Simulation summary

According to HSE06, Cu2InGaSe3S (space group P1) has a wavenumber of the lowest-lying optical phonon at the Brillouin zone centre (negative if imaginary) of 62.47 1/cm.

According to r2SCAN, orthorhombic magnesium gallium aluminum oxide MgGaAlO4 (space group Imma) has a wavenumber of the lowest-lying optical phonon at the Brillouin zone centre (negative if imaginary) of 159.7 1/cm.

At the PBEsol level, monoclinic ordered Cd0.4Zn0.6O (space group Cm) shows a wavenumber of the lowest-lying optical phonon at the Brillouin zone centre (negative if imaginary) of 54.23 1/cm.

At the PBEsol level, trigonal In3AlAsSb3 (space group P3m1) shows a wavenumber of the lowest-lying optical phonon at the Brillouin zone centre (negative if imaginary) of 27.71 1/cm.

At the SevenNet-l3i5 (machine-learned potential) level, tetragonal intermetallic NiCo2Pt (space group P4/mmm) shows a wavenumber of the lowest-lying optical phonon at the Brillouin zone centre (negative if imaginary) of 61.58 1/cm.

At the PBEsol level, tetragonal intermetallic Nb5Fe (space group P4/mmm) (biaxially strained by -0.8% in the (001) plane) shows a wavenumber of the lowest-lying optical phonon at the Brillouin zone centre (negative if imaginary) of 68.58 1/cm.

According to MACE-MPA-0+D3(BJ) (machine-learned potential), K2NaTaO8 (space group I-42m) (remark: doubtful: it relaxed to a cell whose proportions differ from the given one's by over 8%) has a wavenumber of the lowest-lying optical phonon at the Brillouin zone centre (negative if imaginary) of 66.78 1/cm.

At the PET-OMAD-S (machine-learned potential) level, monoclinic Sn2Ge3C (space group Cm) shows a wavenumber of the lowest-lying optical phonon at the Brillouin zone centre (negative if imaginary) of 61.37 1/cm.

At the PBEsol level, ScYO2 (space group R-3m) (on the lattice of LaYO2) shows a wavenumber of the lowest-lying optical phonon at the Brillouin zone centre (negative if imaginary) of -214.0 1/cm.

At the LDA level, trigonal LiCdSBr (space group P3m1) shows a wavenumber of the lowest-lying optical phonon at the Brillouin zone centre (negative if imaginary) of 43.21 1/cm.

At the HSE06 level, tetragonal Y2NBi (space group P4/nmm) (biaxially strained by +2% in the (110) plane, cell otherwise fixed) shows a wavenumber of the lowest-lying optical phonon at the Brillouin zone centre (negative if imaginary) of 47.37 1/cm.

At the PBEsol level, trigonal Ag2SnSTe2 (space group P3m1) shows a wavenumber of the lowest-lying optical phonon at the Brillouin zone centre (negative if imaginary) of 32.43 1/cm.

At the r2SCAN level, monoclinic copper niobium oxide CuNbO3 (space group C2/m) (biaxially strained by +3% in the (100) plane, cell otherwise fixed) shows a wavenumber of the lowest-lying optical phonon at the Brillouin zone centre (negative if imaginary) of 46.29 1/cm.

According to HSE06, tetragonal intermetallic Sc2CoAg (space group P4/mmm) has a wavenumber of the lowest-lying optical phonon at the Brillouin zone centre (negative if imaginary) of 123.9 1/cm.

According to PBEsol, trigonal molybdenum aluminum germanide MoAlGe (space group P3_212) (fixed MoSiGe cell) has a wavenumber of the lowest-lying optical phonon at the Brillouin zone centre (negative if imaginary) of 99.50 1/cm.

Experiment gives MgO (Fm-3m) a thermal conductivity of 60 W/(m K) (295 K) and a thermal conductivity of 40 W/(m K) (ceramic, 293 K, dense). Experiment gives MgO (cubic, Fm-3m) a thermal conductivity of 36 W/(m K). At the r2SCAN level, tetragonal magnesium oxide (MgO) (space group P4_2/mnm) shows a wavenumber of the lowest-lying optical phonon at the Brillouin zone centre (negative if imaginary) of 108.9 1/cm, an isotropic average of the lattice thermal conductivity tensor at room temperature of 78.59 W/(m K), an in-plane (⊥ c) lattice thermal conductivity at room temperature of 70.69 W/(m K), a lattice thermal conductivity κ_L along c at room temperature of 94.37 W/(m K) and an isotropic average of the lattice thermal conductivity tensor at room temperature in the absence of isotopic disorder of 85.58 W/(m K).

At the PBEsol level, hexagonal cesium zinc phosphide CsZnP (space group P6_3/mmc) shows a wavenumber of the lowest-lying optical phonon at the Brillouin zone centre (negative if imaginary) of 41.96 1/cm.

According to PBEsol, orthorhombic Hf2Nb2CN2 (space group Imm2) has a wavenumber of the lowest-lying optical phonon at the Brillouin zone centre (negative if imaginary) of 127.3 1/cm.

According to PET-OMAD-S (machine-learned potential), orthorhombic Ga6AlAsSb6 (space group Imm2) (-1% uniaxial strain parallel to [100]) has a wavenumber of the lowest-lying optical phonon at the Brillouin zone centre (negative if imaginary) of 35.85 1/cm.

At the PBEsol level, trigonal W2HfSi2C5 (space group P3m1) shows a wavenumber of the lowest-lying optical phonon at the Brillouin zone centre (negative if imaginary) of -26.07 1/cm.

According to PET-MAD-S 1.6 (machine-learned potential), monoclinic intermetallic Ca4Cu3AuGa2 (space group Cm) (biaxially strained by +2% in the (001) plane, cell otherwise fixed) has a wavenumber of the lowest-lying optical phonon at the Brillouin zone centre (negative if imaginary) of 56.16 1/cm.

According to rVV10, Zr3S4Te2 (space group P-3m1) (-0.5% biaxial strain in the (0001) plane) has a wavenumber of the lowest-lying optical phonon at the Brillouin zone centre (negative if imaginary) of 19.23 1/cm.

At the PBEsol level, rhombohedral titanium tantalum carbide Ti3TaC2 (space group R-3m) shows a wavenumber of the lowest-lying optical phonon at the Brillouin zone centre (negative if imaginary) of 146.4 1/cm, an ab-plane electron-phonon resistivity at room temperature of 32.06 μΩ cm, a c-axis electron-phonon resistivity at room temperature of 36.25 μΩ cm, an electron-phonon coupling parameter of 0.478 and an electron MFP at room temperature of 3.913 nm.

At the BEEF-vdW level, Pb2CdSe2Te (space group P3m1) shows a wavenumber of the lowest-lying optical phonon at the Brillouin zone centre (negative if imaginary) of 26.45 1/cm.